Computed values

r2SCAN+U+rVV10 predicts that Ag2MnI4 [P-42m] has a volume of 35.8 Å³/atom. r2SCAN+rVV10 gives Tl2PuGeTe4 [P2/m] a volume of 33.0 Å³/atom. DFT (r2SCAN) gives AcCrPuO6 [P-31c] a volume of 14.8 Å³/atom. DFT (r2SCAN) predicts that RhGeTe [P21] has a volume of 20.1 Å³/atom. r2SCAN+rVV10 predicts that C13H10I2N2O [C2/c] has a volume of 11.5 Å³/atom. DFT (r2SCAN) gives G-phase Sc6Ni7Al16 a volume of 15.0 Å³/atom. r2SCAN+rVV10 predicts that SiTe3 [Pnma] has a volume of 33.3 Å³/atom. r2SCAN+U+rVV10 predicts that KNpVCl6 [P-31c] has a volume of 29.2 Å³/atom. r2SCAN+rVV10 gives Rb3LiTl2I6 [C2/m] a volume of 42.5 Å³/atom. DFT (r2SCAN) gives Sc4Ag3Ga [P4/mmm] a volume of 19.6 Å³/atom. r2SCAN+rVV10 gives AgHgInBr4 [C2/m] a volume of 30.9 Å³/atom. DFT (r2SCAN) predicts that Pd4GeSi [Pnma] has a volume of 14.6 Å³/atom. r2SCAN+rVV10 predicts that KInSe [Cmcm] has a volume of 30.8 Å³/atom. r2SCAN+rVV10 gives C12H44N4O16P4 [P-1] a volume of 8.0 Å³/atom. DFT (r2SCAN) gives PtAg2Au6 [C2/m] a volume of 17.1 Å³/atom. DFT (r2SCAN) predicts that Na2NpGeO6 [P42/m] has a volume of 13.8 Å³/atom. r2SCAN+rVV10 predicts that C7H12Cl3NO4S [P-1] has a volume of 10.9 Å³/atom. r2SCAN+rVV10 predicts that C5H11Cl3GaN [P-1] has a volume of 11.5 Å³/atom. Experimentally, C5H11Cl3GaN (P-1) has a volume of 12.06 Å³/atom (123 K, diffraction). r2SCAN+rVV10 predicts that KNpBr6 [C2/m] has a volume of 36.0 Å³/atom. r2SCAN+rVV10 predicts that chalcopyrite ZnGeSb2 [I-42d] has a volume of 28.1 Å³/atom. DFT (r2SCAN) predicts that PaNpVO6 [P-31c] has a volume of 13.7 Å³/atom. r2SCAN+rVV10 gives Sr2Pt3AuBi4 [P-4m2] a volume of 25.8 Å³/atom. DFT (r2SCAN) predicts that La2Sc2Si2C [I4/mmm] has a volume of 22.9 Å³/atom. DFT (r2SCAN) predicts that LaTiMnGe2 [I-4m2] has a volume of 20.2 Å³/atom.